Crystal, Symmetry, Case, Method, Remark, Result, experimental value
tetragonal ordered LaCr2Si0.5Ge1.5C, I4mm, -, r²SCAN, -, electronic density of states near the Fermi level (within about 0.4 eV) 0.517 states/eV per atom; near-EF spin polarization -2.89 %; largest local spin magnetic moment μ_spin 1.739 μ_B, -
trigonal ordered Sr0.25Ca0.75Zn2, P3m1, "neutral vacant zinc site (site 4 of 4), 36 atoms per supercell", PBEsol, -, electronic density of states near the Fermi level (within about 0.4 eV) 0.490 states/eV per atom, -
monoclinic HfZrTaS6, Cm, "freestanding sheet, 2L", HSE06+D3(BJ), doubtful, work function 5.26 eV, -
hexagonal Hf6MnAs2, P-62m, "silicon atom occupying an arsenic lattice site, 1/6 substitution", PBEsol, -, substitution energy 0.58 eV, -
orthorhombic ordered LaRh2Ga1.5Al0.5, C222, "silicon atom occupying a gallium lattice site (5-fold site), 1/9 substitution", PBEsol, -, electronic density of states near the Fermi level (within about 0.4 eV) 0.556 states/eV per atom, -
Sr2SeBr2, R-3m, "sheet, 3 layers", PBEsol+D3(BJ)+SOC, -, ionization potential 6.56 eV, -
tetragonal Zr5BN4, I4/m, -, SCAN+rVV10, -, calculated energy gap 0.00 eV, -
monoclinic BaSrCrO4(010) surface, P2_1/m, 11.5 Å slab, PBEsol, -, largest local spin magnetic moment μ_spin 1.480 μ_B, -
In4Ga2SbP5, C2, -, PET-OMAD-S (machine-learned potential), -, Voigt–Reuss–Hill shear modulus 30.50 GPa; Young's modulus (Voigt–Reuss–Hill average) 78.80 GPa; ω_max(Γ) of the simulation cell 340.0 1/cm; energy relative to the composition-weighted average of In2GaP3 and In2GaSb3 in their P-4m2 forms 25.13 meV per atom; Poisson's ratio (Hill) 0.292; empirically estimated Vickers hardness 4.605 GPa, -
cubic AuCu, Pm-3m, -, r²SCAN, -, electronic density of states near the Fermi level (within about 0.2 eV) 0.290 states/eV per atom; average Fermi velocity 11.29 10⁵ m/s, -
orthorhombic CsAuTe(001) surface, Pmma, 21.8 Å slab, HSE03+SOC, -, calculated energy gap 1.60 eV, -
vacancy-ordered double perovskite Cs2ZrCl6, -, -, HSEsol, -, calculated energy gap 5.03 eV, "Cs2ZrCl6 (Fm-3m): optical gap = 4.77 eV (nanostructure, UV-visible absorption onset)"
hexagonal HfMoNi6, P-6m2, "cobalt atom occupying a nickel lattice site (site 1 of 2), 1/18 substitution", r²SCAN, -, electronic density of states near the Fermi level (within about 0.4 eV) 0.719 states/eV per atom, -
BiGaO3, P21/c, "Zn substituting for Ga, 1 in 8", PBEsol+U, -, total spin moment per cell 1 μ_B; largest local spin magnetic moment μ_spin 0.169 μ_B, -
cubic Ca2BiO4, Fd-3m, "neutral vacant oxygen site, 56-atom cell, chemical potentials of the pure elements", MACE-MPA-0 (machine-learned potential), -, ΔEf 1.32 eV, -
tetragonal SrBe2N2(101) surface, I4/mcm, 8.9 Å slab, LDA, doubtful: it includes the strain energy of another functional's geometry, surface formation energy 1.63 J m⁻², -
stannite-type Ag2ZnSnS4, -, "arsenic atom occupying a tin lattice site, 1/4 substitution", LDA, -, substitution energy 1.48 eV, -
Sn5Ge5Si6, Cm, -, PBEsol, -, Voigt–Reuss–Hill shear modulus 33.88 GPa; Young's modulus (Voigt–Reuss–Hill average) 85.93 GPa; Poisson's ratio (Hill) 0.268; empirically estimated Vickers hardness 5.116 GPa, -
monoclinic VIr2TeSe5, Cm, -, N12, doubtful: it includes the strain energy of another functional's geometry, formation enthalpy -0.29 eV atom⁻¹, -
tetragonal CaPtPdAl2, P4/nmm, "neutral vacant aluminum site (5-fold site), 30-atom cell, chemical potentials of the pure elements", r²SCAN+SOC, doubtful: it includes the strain energy of another functional's geometry, ΔEf 1.92 eV, -
In2GaTe2Se, I4mm, "(100) surface, 4.2 Å film", LDA, -, work function 5.01 eV, -
Y2Ir2O7, Fd-3m, "Sb substituting for Ir, 1 in 8", vdW-DF3-opt1, doubtful: it includes the strain energy of another functional's geometry, substitution energy -1.62 eV, -
trigonal GaAl2N3(10-10) surface, P31m, 14.1 Å slab, sX-LDA, -, electron affinity χ 3.08 eV, -
orthorhombic Ti6Nb3Fe2Co, Cmmm, -, PBEsol+DMFT, -, largest long-lived d-shell local moment in the paramagnetic state 0.315 μ_B; largest instantaneous d-shell magnetic moment 1.754 μ_B; quasiparticle mass renormalisation 1.274, -
rhombohedral Co5Te6(10-11) surface, R-3, 5.4 Å slab, r²SCAN, -, work function 4.59 eV, -
orthorhombic Zr2CoNiPd2Ge3, Amm2, -, rSCAN, doubtful: it includes the strain energy of another functional's geometry, energy relative to the composition-weighted average of Zr2CoPd3Ge3 and Zr2CoNi3Ge3 in their Amm2 forms 13.69 meV per atom, -
La2Pd6Al, -, "(10-10)-cut slab, ≈10-Å-thick layer with the outermost La substituted by Y, indices in the ordered crystal's lattice basis", PBEsol, -, electronic density of states near the Fermi level (within about 0.2 eV) 0.409 states/eV per atom, -
orthorhombic Ag2Se(010) surface, Pnma, 4.8 Å slab, PBEsol, -, ionization potential 5.59 eV, -
tetragonal CaNiGe, P4/nmm, "indium atom occupying a germanium lattice site, 1/8 substitution", vdW-DF2, -, substitution energy 0.54 eV, -
trigonal ZrCo3Ni3Ge6, P31m, "neutral vacant nickel site, 39 atoms per supercell", r²SCAN+rVV10, -, electronic density of states near the Fermi level (within about 0.4 eV) 0.567 states/eV per atom, -
Cu4Zn5, I4/mmm, -, r²SCAN, -, electronic density of states near the Fermi level (within about 0.4 eV) 0.227 states/eV per atom, -
rhombohedral Ga2AlB2As5(11-20) surface, R3m, 7.5 Å slab, r²SCAN, -, electron affinity χ 4.22 eV, -